First-principles data

Crystal  Space group  System  Theory  Remark  Result  experiment
CsKGeCl6  F-43m  -  r²SCANh  -  theoretical lowest direct band-gap energy E_dir 3.366 eV  -
copper(I) oxide (Cu2O)  Pn-3m  (110) biaxial strain, ε = +3%  PBEsol+U  -  theoretical lowest direct band-gap energy E_dir 0.664 eV  unstrained Cu2O (Pn-3m): band gap = 2.1 eV (298 K)
Cd3In2GaP3Se3  Cm  -  hybrid DFT (HSE06)  -  theoretical lowest direct band-gap energy E_dir 1.413 eV  -
Al8As5Sb3  R3m  -  HISS  -  theoretical lowest direct band-gap energy E_dir 1.652 eV  -
KAsF6  R-3  -  DD-PBE0  doubtful: the cell may not be fully relaxed  theoretical lowest direct band-gap energy E_dir 12.38 eV  -
Mg4N2BrI  R-3m  -  hybrid DFT (HSE06)  -  theoretical lowest direct band-gap energy E_dir 1.334 eV; hole effective mass mh* harmonically averaged over directions 0.354 m₀  -
CuBS2  I-42d  (110) biaxial strain, ε = +3%  GW (G0W0@HSE06)  -  theoretical lowest direct band-gap energy E_dir 2.912 eV  unstrained CuBS2 (I-42d): band gap = 3.61 eV (powder, UV-Vis diffuse reflectance)
IrPSe  Pmn2_1  keeping the IrPTe lattice  HSEsol  -  theoretical lowest direct band-gap energy E_dir 2.054 eV  -
chlorine monofluoride (ClF)  P2_1/c  -  HSE06+D3  -  theoretical lowest direct band-gap energy E_dir 4.402 eV  -
TiSnS4  I-4  -  hybrid DFT (HSE06)  -  theoretical lowest direct band-gap energy E_dir 2.295 eV  -
PbMg3SSe3  Pmm2  -  DFT (LDA)  -  theoretical lowest direct band-gap energy E_dir 1.600 eV  -
tetragonal hafnia  -  (100)-plane biaxial strain: +2.4%, cell clamped out of plane  hybrid DFT (HSE06)  -  theoretical lowest direct band-gap energy E_dir 6.359 eV; strain energy per atom 14.35 meV/atom; average in-plane stress (σxx + σyy)/2 (tensile > 0) 8.609 GPa  unstrained HfO2 (monoclinic, P21/c): smallest direct gap = 5.61 eV (powder, 300 K, diffuse reflectance)
ordered Mg0.2Cd0.2Zn0.6Se  R3m  keeping the MgCdZn3S5 lattice  DSH  -  theoretical lowest direct band-gap energy E_dir 3.018 eV  -
Be4Mg3Se2Te5  R3m  -  hybrid DFT (HSE06)  -  theoretical lowest direct band-gap energy E_dir 2.479 eV; hole effective mass mh* harmonically averaged over directions 0.492 m₀  -
Li2YRhO4  P2/m  -  M06-HF  -  theoretical lowest direct band-gap energy E_dir 11.47 eV  -
CsCu2BiCl6  R-3  -  RS-DDH  -  theoretical lowest direct band-gap energy E_dir 4.659 eV  -
BAl4Sb5  Cm  -  r²SCAN+rVV10+SOC  -  theoretical lowest direct band-gap energy E_dir 0.751 eV  -
Ag2CdSiS4  Pmn2_1  (010) biaxial strain, ε = -2.4%  hybrid DFT (HSE06)  -  theoretical lowest direct band-gap energy E_dir 2.232 eV  unstrained Ag2CdSiS4 (Pmn21): band gap = 2.56 eV (powder, diffuse reflectance)
HgBe3S2Se2  Pmm2  -1.6% biaxial strain in the (001) plane  DFT (LDA)  -  theoretical lowest direct band-gap energy E_dir 1.449 eV  -
ordered Mg0.2Cd0.8Se  R3m  (0001) biaxial strain, ε = -1.2%  HISS  -  theoretical lowest direct band-gap energy E_dir 2.144 eV; strain energy per atom 2.389 meV/atom; average in-plane stress (σxx + σyy)/2 (tensile > 0) -1.148 GPa  -
LaLuV2O8  I-4m2  (001)-plane biaxial strain: +1%, cell clamped out of plane  DFT-PBEsol  -  theoretical lowest direct band-gap energy E_dir 2.980 eV  -
CaTlSbBr2F4  C2  -  hybrid DFT (HSE06)  -  theoretical lowest direct band-gap energy E_dir 3.970 eV  -
Cd3Zn4S7  R3m  -  GW (G0W0@r²SCAN)  -  theoretical lowest direct band-gap energy E_dir 2.490 eV  -
MgAu2SnSSe3  Cm  -  r²SCAN+SOC  -  theoretical lowest direct band-gap energy E_dir 0.241 eV  -